How well do first-principles methods describe Ba4Ga4SnSe12 (P-421c)?

Lattice constant a: calculated: MS2 13.77 Å; PBEsol 13.62 Å; vdW-DF-cx 13.63 Å; BEEF-vdW 14.01 Å; PBE0 13.8 Å; PBE 13.93 Å; LDA 13.45 Å; LAK 13.97 Å; revPBE 14.12 Å; r2SCAN+D3 13.67 Å; r²SCAN 13.78 Å; revPBE+D3 13.58 Å; HSE06 13.81 Å; r2SCAN0 13.73 Å | measured: 13.607 Å (tetragonal); 13.607 Å (153 K, diffraction)
Band gap: calculated: AM05 1.41 eV; r2SCAN+D4 1.95 eV; r²SCAN 1.90 eV; r2SCAN with spin-orbit coupling, on the r2SCAN+rVV10 structure 1.82 eV; HSEsol 2.41 eV; PBE0 3.09 eV; LDA 1.34 eV; PBE0, on the r2SCAN+rVV10 structure 3.10 eV; vdW-DF3-opt2 1.26 eV; PBE+D3 1.41 eV; PBEsol 1.35 eV; revPBE 1.36 eV; HSE06 2.43 eV; HISS, on the r2SCAN+rVV10 structure 2.82 eV | measured: 2.16 eV (tetragonal)
Density: calculated: r2SCAN+rVV10 5.2 g/cm³ | measured: 5.221 g/cm³ (tetragonal, calculated from X-ray cell)